Simulation summary

Task: estimate the r²SCAN result for a neutral scandium vacancy (V_Sc) (11-fold site) in N2 Sc4 Se3 (C2/m) (cell size N_atoms = 27) (remark: doubtful).
Answer: net spin magnetisation per cell 1.082 Bohr magnetons

Task: estimate the HSE12s result for Ba1 Ga2 Ge2 (100) (I4/mmm) (thickness t = 8.9 Å).
Answer: theoretical bandgap energy 0.00 eV

Task: estimate the MS1 result for a neutral oxygen vacancy (V_O) (site 2 of 3) in Al4 Ca1 O8 Sr1 (Imm2) (42-atom cell, chemical potentials of the pure elements) (remark: doubtful: it includes the strain energy of another functional's geometry).
Answer: defect formation enthalpy ΔHf 6.00 eV

Q: What does MACE-MPA-0 (machine-learned potential) give for Cl substituting for O (site 3 of 3) in Y2ZrO5 (C2/c) (1 in 20)?
A: The substitutional energy is 2.78 eV.

Task: estimate the HSE06 result for the (001) surface of CoGa2 (Cmcm) (12.1 Å film).
Answer: workfunction 4.08 eV

Task: estimate the r²SCAN result for Hf1 Sb2 (101) (I4/mcm) (thickness t = 11.3 Å).
Answer: workfunction 4.40 eV

Task: estimate the PBEsol result for Ga substituting for S (site 2 of 3) in V5S8 (C2/m) (12.5% Ga).
Answer: density of electronic states g(E) within roughly 0.4 eV on either side of the Fermi level 0.627 states/eV per atom, degree of spin polarisation around EF 12.10 %, net spin magnetisation per cell 1.549 Bohr magnetons and maximum spin magnetic moment on a single atom 1.363 Bohr magnetons

Task: estimate the r²SCAN result for C1 Cr1 Mo2 N2 (11-20) (P-6m2) (thickness t = 5.6 Å).
Answer: surface energy σ 2.73 J m⁻²

Q: What does HSE06 give for Al5 Co2 Ni1 Ru2 (010) (Amm2) (thickness t = 6.1 Å)?
A: The density of electronic states g(E) within roughly 0.2 eV on either side of the Fermi level is 0.302 states/eV per atom, the degree of spin polarisation around EF is 9.12 % and the maximum spin magnetic moment on a single atom is 1.827 Bohr magnetons.

Q: What does r²SCAN give for Mn1 O4 U1 (Imma)?
A: The theoretical largest gap near EF is 0.252 eV and the theoretical electronic gap between occupied and empty levels is 0.136 eV.

Q: What does r2SCAN+D3(BJ)-ATM+SOC give for In2 P1 Sb1 (100) (C2) (thickness t = 4.4 Å)?
A: The electron affinity χ is 3.55 eV.

Q: What does rVV10 give for a neutral interstitial lithium atom (Li_i) in B1 S1 Se1 (P-1) (cell size N_atoms = 36)?
A: The net spin magnetisation per cell is 1 Bohr magnetons and the maximum spin magnetic moment on a single atom is 0.185 Bohr magnetons.

Task: estimate the AM05 result for strontium-site lanthanum (La_Sr) in As1 Pd2 Pt1 Sr1 (C2/m) (1 of 6 replaced) (remark: doubtful: it includes the strain energy of another functional's geometry).
Answer: substitutional energy -1.10 eV

Task: estimate the MACE-MPA-0 (machine-learned potential) result for Sc3CoIn2 (P4/mmm).
Answer: bulk modulus 75 GPa

Task: estimate the LDA result for Ag substituting for Mg in Mg2PN3 (Cmc21) (1 in 16).
Answer: net spin magnetisation per cell 0.998 Bohr magnetons and maximum spin magnetic moment on a single atom 0.241 Bohr magnetons

Task: estimate the r²SCAN result for the (100) surface of TiMo2Al2 (P4/mbm) (10.1 Å film).
Answer: theoretical bandgap energy 0.00 eV

Task: estimate the OFR2 result for Ti substituting for Zr (next to 2 Ni and 10 Si) in Zr2NiSi3 (Fmmm) (1 in 8).
Answer: density of electronic states g(E) within roughly 0.4 eV on either side of the Fermi level 0.308 states/eV per atom

Task: estimate the r²SCAN result for Cu1 Hg1 In1 Te3 (010) (Cm) (thickness t = 11.1 Å).
Answer: ionization energy 4.87 eV

Task: estimate the vdW-DF2 result for Y4Pt6ZnPdCd4 (Cm).
Answer: density of electronic states g(E) within roughly 0.4 eV on either side of the Fermi level 0.425 states/eV per atom

In the lab, undoped LaAlO3 (R-3c) shows a band gap of 5.6 eV (single crystal, optical measurement).
Q: What does r2SCAN+SOC give for aluminum-site nickel (Ni_Al) in rhombohedral perovskite LaAlO3 (doped with 25% nickel)?
A: The theoretical largest gap near EF is 1.387 eV and the theoretical electronic gap between occupied and empty levels is 0.000 eV.

Task: estimate the LDA result for C4 Hf1 Ta4 V1 (P2/m).
Answer: density of electronic states g(E) within roughly 0.4 eV on either side of the Fermi level 0.332 states/eV per atom

Q: What does PET-OMat-S (machine-learned potential) give for Pd2Cu7Sn3 (Imm2)?
A: The atomic volume is 14.9 Å3/atom.

Q: What does PBEsol give for the (110) surface of Pd5Ag (P4/mmm) (11.7 Å film) (remark: doubtful)?
A: The density of electronic states g(E) within roughly 0.2 eV on either side of the Fermi level is 1.678 states/eV per atom.

Q: What does r²SCAN give for B2 Ir1 La1 Ru1 (100) (I-4m2) (thickness t = 3.9 Å)?
A: The density of electronic states g(E) within roughly 0.2 eV on either side of the Fermi level is 0.656 states/eV per atom.